First-principles data

[DFT (PBEsol)] tetragonal NbTiBa2O6 in P4/mmm, #123: bulk modulus = 182 GPa
[PET-OMat-S (machine-learned potential)] Mg3S2Se in I-4m2: bulk modulus = 50 GPa
[SCC-DFTB (tight binding)] 4H-Ag, initial space group P63/mmc: bulk modulus = 106 GPa; vs experiment: Ag (cubic, Fm-3m): bulk modulus = 102 GPa (298 K, adiabatic)
[MACE-MPA-0 (machine-learned potential)] tetragonal ZnCdMg2O4 in P4mm, #99: bulk modulus = 120 GPa
[PET-OMat-S (machine-learned potential)] hexagonal CuNi2Ru in P-6m2, #187: bulk modulus = 194 GPa
[DFT (PBE)] tetragonal In4Cu in I4/mmm, #139: bulk modulus = 41 GPa
[PET-OMat-S (machine-learned potential)] orthorhombic Sn2CuAuAg4 in Amm2, #38: bulk modulus = 75 GPa
[MACE-MPA-0 (machine-learned potential)] cubic RuFe7 in Im-3m, #229: bulk modulus = 198 GPa
[LAK] gray tin (Sn): bulk modulus = 36 GPa; vs experiment: bulk modulus = 43 GPa (diamond cubic (alpha))
[rVV10] hexagonal Zr3WTe8 in P-6m2, #187 (remark: doubtful: differences from other cells or methods may come from unequal k-meshes, smearings or other settings): bulk modulus = 34 GPa
[CHGNet 0.3.0 (machine-learned potential)] half-Heusler BiNiSc: bulk modulus = 90 GPa
[DFT (PBE)] trigonal Al4In2AsPSb4 in P3m1, #156: bulk modulus = 49 GPa
[AM05] Pd in Fm-3m: bulk modulus = 207 GPa; vs experiment: bulk modulus = 176 GPa (polycrystal)
[DFT (PBE)] hexagonal PtSi in P63/mmc, #194: bulk modulus = 181 GPa
[spline MEAM (force field)] diamond cubic Si in Fd-3m: bulk modulus = 100 GPa; vs experiment: bulk modulus = 99 GPa (experimental reference value)
[DFT (PBE)] NaCl-type YAs: bulk modulus = 76 GPa
[PET-OMAD-S (machine-learned potential)] trigonal Hg3S2Te in P3m1, #156: bulk modulus = 49 GPa
[PET-MAD-S 1.6 (machine-learned potential)] rhombohedral ZrSrAs2 in R-3m, #166: bulk modulus = 69 GPa
[revPBE+D3(BJ)] Al3As2Sb in P3m1: bulk modulus = 69 GPa
[MACE-MPA-0 (machine-learned potential)] trigonal AlInCu2S4 in P-3m1, #164: bulk modulus = 63 GPa
[MACE-MPA-0 (machine-learned potential)] ZnPbPAs in P3m1, on the lattice of ZnSnPAs: bulk modulus = 66 GPa
[SevenNet-0 (machine-learned potential)] Pd3ZnO4 in Pm-3n: bulk modulus = 163 GPa
[MACE-MPA-0 (machine-learned potential)] Sc2Ga2As3N in I4/mmm: bulk modulus = 92 GPa
[TPSS] simple cubic Sb: bulk modulus = 59 GPa; vs experiment: Sb (trigonal, R-3m): bulk modulus = 42 GPa